Calculated properties

[PBE] B4 Cr4 Si1 (Immm, #71): formation energy = -0.5 eV atom⁻¹
[r²SCAN+rVV10] As2 K2 Sn1 (Ibam, #72): calculated direct gap Eg^dir = 1.35 eV
[HSE06] Ba1 La2 O8 Th2 (R-3m, #166): calculated direct gap Eg^dir = 4.63 eV
[r2SCAN] Ac2HAsO2 (Cm): volume per atom = 20 Å³/atom
[r2SCAN] Mn2OSe (P-4m2): maximum on-site magnetic moment = 3.77 Bohr magnetons, Js = 0.00 T, ferromagnetic stabilization energy relative to the lowest competing magnetic order = -315.3 meV per magnetic atom
[r2SCAN] ScSi2 (Cmcm): volume per atom = 17 Å³/atom; vs experiment: ScSi2 (P6/mmm): volume 14.97 Å³/atom (diffraction)
[r2SCAN] Cl1 F1 Pd1 (P21/c, #14): volume per atom = 19 Å³/atom
[PBE] CsScO2 (P63/mmc), no spin: volume per atom = 16 Å³/atom
[r²SCAN+D4] Br3 S3 Sb1 Sc2 (P21/m, #11): ρ = 3.72 g/cm^3, energy above the lowest-energy combination of other phases = 43 meV atom⁻¹
[r²SCAN+D4] As3 I1 S6 (P-1, #2): volume per atom = 29 Å³/atom
[r2SCAN] Ge2 O10 Sn3 (P21/c, #14): volume per atom = 11 Å³/atom
[r2SCAN] Li5 Mg1 N3 Sr1 (R3m, #160): ρ = 2.90 g/cm^3, energy above the lowest-energy combination of other phases = 44 meV atom⁻¹, energy of cohesion = 3.14 eV atom⁻¹
[r²SCAN+rVV10] Th2(CN2)N2 (P-1): formation energy = -1.5 eV atom⁻¹
[r²SCAN+rVV10] Eu2I3Cl (Pmc21): volume per atom = 33 Å³/atom
[the Hubbard-I limit (on PBEsol, with multiplets scaled to measurement)] C1 Ca1 Sm3 (Pm-3m, #221): position of the empty 4f level relative to EF = 1.02 eV, Ln valence from DFT+Hubbard-I = 3
[r2SCAN] Al1 Mn3 N1 (Pm-3m, #221): ρ = 5.62 g/cm^3, energy above the lowest-energy combination of other phases = 236 meV atom⁻¹, energy of cohesion = 4.03 eV atom⁻¹, DOS(EF) = 0.23 per eV per atom
[r²SCAN fit to orders, Monte Carlo] Cr3 Mn1 O6 (Ibca, #73), transition: Curie: Curie temperature from exchange parameters fitted to energies of magnetic configurations = 148 K
[r2SCAN] MnFe3B (Cmcm): maximum on-site magnetic moment = 3.16 Bohr magnetons, Js = 0.02 T, unsigned degree of spin polarisation at EF = 43 %, ferromagnetic stabilization energy relative to the lowest competing magnetic order = -26.1 meV per magnetic atom
[r²SCAN+rVV10] potassium ruthenate (Pnma, #62): formation energy = -1.5 eV atom⁻¹
[r2SCAN] B2 VRu, treated as non-magnetic: ρ = 9.48 g/cm^3, energy of cohesion = 5.76 eV atom⁻¹, DOS(EF) = 1.48 per eV per atom
[r2SCAN] LuIr2B2 (Fddd): energy above the lowest-energy combination of other phases = 15 meV atom⁻¹
[HSE06] Al2 Cd4 Li7 P7 (P1, #1): calculated direct gap Eg^dir = 2.31 eV
[r²SCAN+rVV10] B1 Li1 O4 Si1 (I-4, #82): ρ = 2.80 g/cm^3, energy above the lowest-energy combination of other phases = -11 meV atom⁻¹, energy of cohesion = 6.26 eV atom⁻¹
[r2SCAN] K1 O12 Sb5 (Cm, #8): formation energy = -1.5 eV atom⁻¹